Calculated properties

crystal; symmetry; system; method; remark; result; observed
CsNa2Bi; Fm-3m; (110) surface, 8.6 Å film; HSE06; doubtful: the gap is so narrow that the bands may be crossed or inverted; theoretical direct gap Eg,dir 0.064 eV; -
(100)-oriented CdLiPSe₄ surface; I4̄, no. 82; 6.2 Å film; r²SCAN+D3(BJ); -; theoretical direct gap Eg,dir 2.517 eV; -
Ga₂Te₅; C2/m, no. 12; -; HISS; -; theoretical direct gap Eg,dir 1.474 eV; Ga2Te5 (I4/m): smallest direct gap 1.36 eV (film, optical absorption corrected for scattering)
ordered GaSe₀.₇₅S₀.₂₅; Pmc2₁, no. 26; sheet, 2 layers; HSE06+D3; -; theoretical direct gap Eg,dir 2.626 eV; -
(112̄0)-oriented InCuS₂ surface; R3m, no. 160; 9.7 Å film; HSE06; -; theoretical direct gap Eg,dir 0.975 eV; bulk InCuS2 (chalcopyrite, I-42d): band gap 1.53 eV (single crystal, 300 K, spectroscopic ellipsometry)
Li2AgAsS4; I-42m; (100) surface, 5.5 Å film; HSE06; -; theoretical direct gap Eg,dir 3.178 eV; -
ordered Hf₀.₈Zr₀.₂Se₂; C2/m, no. 12; -; rev-vdW-DF2; -; theoretical direct gap Eg,dir 0.731 eV; -
(112̄0)-oriented Sc₂PBi surface; P6₃/mmc, no. 194; 5.7 Å film; HSEsol+SOC; -; theoretical direct gap Eg,dir 0.174 eV; -
Zn₂CdSTe₂; P3m1, no. 156; -; HSE12; -; "theoretical direct gap Eg,dir 1.861 eV; reciprocal of the direction-averaged inverse hole effective mass 0.280 m_0"; -
(110)-oriented CuScSrSSe₂ surface; Cmcm, no. 63; 3.7 Å film; HSE06; -; theoretical direct gap Eg,dir 1.995 eV; -
(010)-oriented Hg₂CdTe₃ surface; Cc, no. 9; 20.7 Å film; PBEsol+D3; -; theoretical direct gap Eg,dir 0.440 eV; -
Tl2PdClBr3; Amm2; (010) surface, 20.2 Å film; PBEsol; -; theoretical direct gap Eg,dir 0.716 eV; -
RhPoAt; C2/m, no. 12; sheet, 1 layer; rVV10; -; theoretical direct gap Eg,dir 0.776 eV; -
Te₂O₃F₂; P1̄, no. 2; -; r²SCAN+rVV10; -; theoretical direct gap Eg,dir 3.961 eV; -
Sn₂HfS₄Se₂; C2/m, no. 12; sheet, 2 layers; HSE06+D3(BJ); -; "theoretical direct gap Eg,dir 1.587 eV; reciprocal of the direction-averaged inverse hole effective mass 0.256 m_0"; -
Cu₂GeS₂Se; Imm2, no. 44; -; HSE06; doubtful; theoretical direct gap Eg,dir 0.692 eV; -
Mg2ZnS2Se; Cmc21; (100) surface, 6.0 Å film; HSE06; -; theoretical direct gap Eg,dir 3.759 eV; -
(101̄0)-oriented Zn₃SeTe₂ surface; P6₃mc, no. 186; 3.6 Å film; HSE12; -; theoretical direct gap Eg,dir 3.137 eV; -
(010)-oriented HgCd₂SeTe₂ surface; Cmc2₁, no. 36; 3.9 Å film; TM; -; theoretical direct gap Eg,dir 1.615 eV; -
TiCs₂ClBr₅; I4mm, no. 107; -; HISS+SOC; -; theoretical direct gap Eg,dir 3.305 eV; -
(110)-oriented CdZn₂S₃ surface; Cmc2₁, no. 36; 5.8 Å film; HSE06@PBE; -; theoretical direct gap Eg,dir 3.394 eV; -
(100)-oriented ordered PbSe₀.₅Te₀.₅ surface; Pmn2₁, no. 31; 11.1 Å film; HSEsol; doubtful: the cells may differ in a second way, such as a distortion that only some of them made, so their differences needn't come from the stated change; theoretical direct gap Eg,dir 1.187 eV; bulk PbSe0.5Te0.5 (alloy, Fm-3m): band gap 0.3 eV (300 K, optical gap)
InGaAsSb; Cm; (010) surface, 10.8 Å film; r2SCAN; -; theoretical direct gap Eg,dir 0.939 eV; -
(112̄0)-oriented ordered InP₀.₂₅As₀.₂₅Sb₀.₅ surface; P3m1, no. 156; 6.6 Å film; HSE06; -; theoretical direct gap Eg,dir 1.400 eV; -